Computed values

orthorhombic BiOBr (Pnma) was studied in r2SCAN, where its mean electronic dielectric constant ε∞ equals 5.745 and its direction-averaged n(0) equals 2.397. Measurements on BiOBr (layered BiOBr, P4/nmm) find a refractive index of 2.2 (nanostructure, at 1550 nm, in the basal plane, spectral ellipsometry).
An isolated sheet of monoclinic MoSeS (C2/m) (1 layer thick) was studied in r2SCAN, where its ionization potential (IP) equals 5.7 eV.